DFT results

La5Pt2Al3 (Cmcm, no. 63) was studied in DFT-r2SCAN, where its mean atomic volume equals 27 Å^3/atom.
PrMgGa (P-62m, no. 189) was studied in DFT-r2SCAN, where its mean atomic volume equals 25 Å^3/atom. Experimentally, PrMgGa (P-62m) has a volume of 24.39 Å³/atom (diffraction).
Within r2SCAN+rVV10, Ag2BeSiSe4 (I-4, no. 82) is found to have a mean atomic volume of 22 Å^3/atom.
Within DFT-r2SCAN, CaCu3Ga2 (Cmmm, no. 65) is found to have a mean atomic volume of 16 Å^3/atom.
uzonite (tetraarsenic pentasulfide) was studied in r2SCAN+rVV10, where its mean atomic volume equals 25 Å^3/atom. Experimentally, it has a volume of 25.16 Å³/atom (diffraction).
Within r2SCAN+rVV10, YCu2Si2 (I4/mmm) is found to have a mean atomic volume of 15 Å^3/atom.
V6NiGe (Pm-3, no. 200) was studied in DFT-r2SCAN, where its mean atomic volume equals 13 Å^3/atom.
arsenic pentasulfide (Pccn, no. 56) was studied in DFT-HSE06, where its mean atomic volume equals 36 Å^3/atom.
Within DFT-r2SCAN, Zn3BeTe4 (P-43m, no. 215) is found to have a mean atomic volume of 27 Å^3/atom.
Y2ZrN3 (Immm, no. 71) was studied in DFT-r2SCAN, where its mean atomic volume equals 14 Å^3/atom.
NaYMnWO6 (P21, no. 4) was studied in r2SCAN+U, where its mean atomic volume equals 12 Å^3/atom.
InAlS3 (P61, no. 169) was studied in DFT-r2SCAN, where its mean atomic volume equals 24 Å^3/atom.